formula & space group & system & functional & remark & result & lab value \\
\hline
trigonal SiGe & #156 & (11$\bar{2}$0) plane strained biaxially by +1.5% & Tersoff (force field) & - & strain energy 5.476 meV atom⁻¹; average in-plane stress (σ$_{xx}$ + σ$_{yy}$)/2 (tensile > 0) 2.686 GPa & - \\
rhombohedral ScGaO$_{3}$ & #155 & - & r2SCAN & - & CBM effective mass 0.48 m0 & - \\
antiperovskite Li$_{3}$OBr & #221 & - & PBEsol & - & volume per atom 12.2 Å3/atom & volume = 13.35 Å³/atom (diffraction) \\
tetragonal ScPb$_{2}$SbO$_{6}$ & #123 & (100) plane strained biaxially by +3.6% & HSE06 & - & theoretical smallest valence-to-conduction band gap at the same k-point 3.165 eV & - \\
AuInSe2 & P3m1 & - & PBE & doubtful & Fermi-surface average of v$_{F}$ 3.420 10⁵ m/s & - \\
orthorhombic TiTaSi & #62 & - & PBEsol & - & DOS within ~0.4 eV of E$_{F}$ 0.578 states/eV per atom & - \\
orthorhombic SnGeTe$_{4}$ & #36 & (010) plane strained biaxially by +1.5% & LDA (VWN) & - & theoretical energy gap 0.00 eV & - \\
cubic MnZn$_{3}$ & #221 & - & PBE & not the ground state & total magnetic moment per atom 0.60 μB per atom & - \\